Calculated properties

* Zr3Co3Ge2Si [P-62m]: PET-OMat-S (machine-learned potential) (remark: without LO-TO splitting) top zone-centre optical mode 329 cm^-1
* F<sub>2</sub>GeO<sub>4</sub>V<sub>2</sub> [No. 62], +2% (100) biaxial strain, out-of-plane dimension fixed: r²SCAN magnetic moment 0.44 μB/atom
* GaNi<sub>2</sub>Ru [No. 225]: GGA-PBEsol density of states within about 0.2 eV of the Fermi energy 1.475 states/eV per atom, Fermi-surface average of v<sub>F</sub> 1.534 10⁵ m/s, spin polarisation of the electronic states near the Fermi level -43.73 %, highest spin magnetic moment among all atomic sites 0.676 Bohr magnetons
* manganese aluminum [No. 221], strained +4.5% in shear between [110] and [001]: GGA-PBE magnetic moment 0.92 μB/atom
* HfN<sub>2</sub>Ti [No. 123], pressure: 10 GPa: GGA-PBEsol density of states within about 0.2 eV of the Fermi energy 0.374 states/eV per atom, Fermi-surface average of v<sub>F</sub> 7.962 10⁵ m/s
* Ba2ZrTiO6 [P4/mmm]: RPBE m<sub>e</sub>* 0.65 m0
* InGaSb2 [P3m1], +2% biaxial strain in the (0001) plane: PET-OMat-S+D3(BJ) (machine-learned potential) volume per atom 32.9 Å³/atom
* beta-InSe [P63/mmc]: PBE+D3(BJ) (remark: without LO-TO splitting) top zone-centre optical mode 223 cm^-1 [measured: highest zone-centre phonon 227 cm⁻¹ (micro-Raman at room temperature)]
* cobalt monoboride [No. 62], under uniaxial strain of +1% in the [100] direction: GGA-PBEsol strain energy 0.770 meV atom⁻¹, longitudinal stress in uniaxial tension (+) or compression (−) 2.869 GPa
* Co<sub>3</sub>Ni<sub>2</sub>Si<sub>10</sub> [No. 12], under uniaxial strain of +1% in the [001] direction: r²SCAN density of states within about 0.4 eV of the Fermi energy 0.198 states/eV per atom, strain energy 1.163 meV atom⁻¹, longitudinal stress in uniaxial tension (+) or compression (−) 2.995 GPa
* In2GaAlP4 [P-4m2]: GGA-PBEsol theoretical energy gap 1.25 eV [measured: Al0.25Ga0.25In0.5P (alloy, F-43m): band gap 2.25 eV (disordered alloy, at direct-indirect crossover composition)]
* CTiW [No. 156]: GGA-PBEsol mass density 10.97 g/cm^3, ⟨d<sub>NN</sub>⟩ 2.103 Å, lattice parameter along the a axis 2.982 Å, unit-cell parameter c 4.791 Å, mean distance between the titanium site and the 3 closest atoms 2.096 Å
* manganese(II) sulfide [No. 194], pressure: 7.5 GPa: DFT-LDA density of states within about 0.2 eV of the Fermi energy 0.364 states/eV per atom, highest spin magnetic moment among all atomic sites 2.744 Bohr magnetons [measured: MnS (α, Fm-3m) at ambient pressure: ordered moment 5 μB (for Mn, 4.2 K)]
* GeO<sub>7</sub>SiY<sub>2</sub> [No. 12], C2/m ordering, 100% unlike pairs: GGA-PBEsol m<sub>e</sub>* 0.48 m0
* niobium(V) oxide [No. 65]: GGA-PBE (remark: doubtful) m<sub>e</sub>* 0.37 m0 [measured: Nb2O5 (phase not stated): electron mass 3 m_e (density-of-states)]
* AgCu<sub>2</sub>Sn [No. 160], pressure: 2 GPa: GGA-PBEsol volume per atom 15.2 Å³/atom